{"formula": "MgSnN2", "sg": "R-3m", "xc": "HSE06", "computed minimum direct band gap [eV]": 3.489, "hole effective mass (harmonic mean over directions) [m_0]": 0.864, "lab value": "MgSnN2 (alloy, Fm-3m): band gap = 2.3 eV"}
{"formula": "Ag6Si2O7", "sg": "P2/c", "xc": "optB88-vdW", "computed minimum direct band gap [eV]": 0.583}